Computed values

We ran GW (G0W0 from PBE) on rhombohedral ZnCl₂ (zinc(II) chloride) (#166) and found that its theoretical direct band gap is 6.368 eV.
When ZrO2 (Pca21) is calculated with r²SCAN0, the theoretical direct band gap is 6.767 eV. Measurements on ZrO2 (monoclinic, P21/c) find a smallest direct gap of 5.3 eV (electron energy loss spectroscopy).
When ilmenite magnesium metastannate is calculated with HSEsol, the theoretical direct band gap is 4.556 eV.
When monoclinic PdAs₆H₁₂O₄ (#12) is calculated with GGA-PBEsol, the theoretical direct band gap is 1.154 eV.
When tetragonal ScPb₂SbO₆ (#123) (+3.6% biaxial strain parallel to (100)) is calculated with optB88-vdW, the theoretical direct band gap is 2.071 eV.
When tetragonal HfSnO₄ (#115) (at 20 GPa) is calculated with SCAN, the theoretical direct band gap is 3.251 eV.
We ran GGA-PBE on hexagonal TiSiC₂ (#186) (uniaxial [0001] strain of -3%) and found that its theoretical direct band gap is 1.285 eV.
When Cs4ClBr3 (Cmmm) (-1% biaxial strain in the (001) plane) is calculated with HSE06@PBE, the theoretical direct band gap is 5.540 eV.
We ran GGA-PBE on Sr2TiSnO6 (I4/m) (at 8 GPa) and found that its theoretical direct band gap is 3.155 eV.
When orthorhombic KScTi₂O₆ (#38) (at 10 GPa) is calculated with TPSS, the theoretical direct band gap is 3.175 eV.
When monoclinic Au₂InGaO₄ (#12) is calculated with HSEsol, the theoretical direct band gap is 1.167 eV.
When rutile tin(IV) oxide is calculated with PBEsol+D3, the theoretical direct band gap is 0.717 eV. In experiments on SnO2 (P42/mnm), the band gap is 3.7 eV (rutile, 0 K).